Simulation summary

Sb4SSe2Te3 in Cm, biaxial ε_∥ = -1%, (001) plane by PET-OMAD-S+D3(BJ) (machine-learned potential) => atomic volume 26.6 Å3/atom
Mg2GeZnO4 in P4mm, on the lattice of Mg2CdZnO4 by SevenNet-l3i5 (machine-learned potential) => softest optical mode frequency at q = 0 (negative if unstable) -223.8 cm^-1
RuZrTiN3 in P3m1 by PBEsol => atomic volume 10.1 Å3/atom
PbBi2SnO6 in R3 by HSE06 => calculated lowest direct bandgap 3.351 eV
Lu2MgSnO6 in P4/mmm by PBEsol => atomic volume 11.8 Å3/atom
alpha-lithium nitride by r²SCAN (remark: without LO-TO splitting) => maximum zone-center phonon frequency (no LO-TO splitting) 681 cm^-1
YPd2Si2 in I4/mmm by PBEsol => elastic stiffness constant C33 235.4 GPa, elastic stiffness constant C44 72.28 GPa, Poisson's ratio (Voigt–Reuss–Hill average) 0.321, longitudinal sound velocity v_l (polycrystalline) 5.583 km/s, speed of sound (shear waves, polycrystal) 2.865 km/s, θ_D from the mean sound velocity 374.3 K
P2Te3 in Pnma by r2SCAN+D3(BJ) => calculated lowest direct bandgap 0.460 eV
Sc2In2Al3N7 in Cm, biaxial ε_∥ = -1.5%, (001) plane by PBEsol (remark: doubtful: the cells may differ in a second way, such as a distortion that only some of them made, so their differences needn't come from the stated change) => cell parameter a 9.533 angstrom, c 7.380 angstrom, ρ 5.529 g/cm3, average nearest-neighbor distance ⟨d_NN⟩ 2.018 angstrom, shortest In–X distance (X in the first shell) 2.165 angstrom, longest In–X distance (X = first-shell neighbor) 2.759 angstrom
Ge2SSe, 2D slab by PET-OMat-S (machine-learned potential) (remark: doubtful: it relaxed to a cell whose proportions differ from the given one's by over 8%; without LO-TO splitting) => maximum zone-center phonon frequency (no LO-TO splitting) 301 cm^-1
In2GaAl2Sb5 in Cm, -3% biaxial strain in the (001) plane by PBEsol => calculated electronic band gap 0.40 eV
germanium difluoride in P212121 by rev-vdW-DF2 => cell parameter a 4.610 angstrom, unit-cell parameter b 5.194 angstrom, c 7.965 angstrom, ρ 3.853 g/cm3, average nearest-neighbor distance ⟨d_NN⟩ 1.905 angstrom [observed: a = 4.682, b = 5.158, c = 8.312 Å (diffraction, on the paper's own axes), density 3.64 g/cm³ (orthorhombic, 298 K)]
LuBiAl2O6 in Fm-3m by r²SCAN => calculated lowest direct bandgap 3.034 eV
Al3P2N in Cmc21 by LDA => directional harmonic mean hole mass ⟨1/m_h*⟩⁻¹ 0.571 m_0
Rb4Cl3Br in Pmmm by RPBE (remark: doubtful: it includes the strain energy of another functional's geometry) => formation energy from the elements -1.69 eV per atom
NbV3O8 in Cmmm by r²SCAN => density of states N(E) averaged over approximately E_F ± 0.4 eV 0.377 states/eV per atom, spin polarization P close to the Fermi level 99.71 %, maximum site-projected spin moment 1.394 Bohr magnetons
HfNi2Si2 in I4/mmm, biaxial ε_∥ = -1.2%, (001) plane by PBE => atomic volume 13.5 Å3/atom
beta′-AgZn, +0.5% [111] uniaxial strain by PBEsol+SOC => density of states N(E) averaged over approximately E_F ± 0.2 eV 0.249 states/eV per atom, average v_F 13.94 10⁵ m/s
IrO2 in P42/mnm, +0.75% biaxial strain in the (001) plane by PBEsol => atomic volume 10.7 Å3/atom [observed: unstrained IrO2 (P42/mnm): volume 10.68 Å³/atom (diffraction)]
CoFePt2Ni4 in Pmmm, biaxial ε_∥ = +1.6%, (001) plane by LDA => cell parameter a 3.638 angstrom, unit-cell parameter b 3.645 angstrom, c 7.017 angstrom, ρ 13.20 g/cm3, average nearest-neighbor distance ⟨d_NN⟩ 2.525 angstrom, shortest Co–X distance (X in the first shell) 2.522 angstrom
Sn2PbSi5 in Cm by MACE-MPA-0 (machine-learned potential) => softest optical mode frequency at q = 0 (negative if unstable) 45.99 cm^-1
Cd2HgS3 in P3m1 by Stillinger-Weber (force field) => elastic stiffness constant C44 32.02 GPa, Poisson's ratio (Voigt–Reuss–Hill average) 0.266, longitudinal sound velocity v_l (polycrystalline) 4.366 km/s, speed of sound (shear waves, polycrystal) 2.464 km/s, θ_D from the mean sound velocity 279.3 K
CdHgBe2Se4 in P3m1 by LAK => calculated electronic band gap 1.28 eV
Cd6S5Se in Cm, biaxial ε_∥ = +2%, (001) plane by HSE06@PBE => calculated electronic band gap 1.84 eV